Computed values

Task: estimate the r2SCAN+U result for ZnNiMn2O6 [R3].
Answer: calculated electronic band gap 2.25 eV

Task: estimate the HSE06 result for calcite-type InBO3 [#167].
Answer: calculated electronic band gap 4.79 eV
As measured, it has a band gap of 5.4 eV (powder).

Q: What does HSE06+D3 give for InAs?
A: The calculated electronic band gap is 0.60 eV.
In experiments on it, the band gap is 0.36 eV (zinc blende).

Task: estimate the r2SCAN result for tetragonal MgBeSi2As4 [#82].
Answer: calculated electronic band gap 1.48 eV

Task: estimate the HSE06 result for rhombohedral ZnInPS [#160].
Answer: calculated electronic band gap 1.72 eV

Q: What does r2SCAN give for NbRuSi [P-62m]?
A: The calculated electronic band gap is 0.00 eV.
In experiments on NbRuSi (TiFeSi type, oI36, Ima2), the band gap is 0 eV (a metal, no gap).

Q: What does HSE06 give for 2H-LiTaSe2?
A: The calculated electronic band gap is 1.04 eV.

Q: What does HSE06 give for rhombohedral Ta3SiO6 [#166]?
A: The calculated electronic band gap is 1.01 eV.

Q: What does HSE06 give for GeSe [P63mc]?
A: The calculated electronic band gap is 2.46 eV.
Measurements on GeSe (Pnma) find a band gap of 1.2 eV (optical).

Task: estimate the HSE06 result for orthorhombic KGeNbO5 [#33].
Answer: calculated electronic band gap 5.08 eV

Task: estimate the r2SCAN+rVV10 result for monoclinic ZrSeS2 [#11].
Answer: calculated electronic band gap 1.15 eV

Task: estimate the HSE06 result for tetragonal Ag2MgGeS4 [#121].
Answer: calculated electronic band gap 2.00 eV

Task: estimate the HSE06 result for monoclinic Tb4FeCr3O12 [#14] (remark: 4f levels left out).
Answer: calculated electronic band gap 3.40 eV

Q: What does r2SCAN give for monoclinic MgBeGeSiN4 [#7]?
A: The calculated electronic band gap is 4.45 eV.

Task: estimate the r2SCAN result for AlN [P6122].
Answer: calculated electronic band gap 1.17 eV
In experiments on AlN (wurtzite, P63mc), the band gap is 6.28 eV (300 K).

Task: estimate the HSE06 result for Fe3RuS8 [P2/m].
Answer: calculated electronic band gap 2.13 eV